DFT results

When ZnSiN2 (R-3m) is calculated with PET-OMat-S (machine-learned potential) (remark: without LO-TO splitting), the highest-frequency Γ mode without LO–TO splitting is 709 1/cm.

When zinc blende AlSb (+4.5% biaxial strain in the (111) plane, other dimensions held) is calculated with DFT-PBEsol (remark: without LO-TO splitting), the highest-frequency Γ mode without LO–TO splitting is 291 1/cm. Experiment gives unstrained AlSb (F-43m) a highest zone-centre phonon of 319 cm⁻¹ (infrared reststrahlen reflectivity).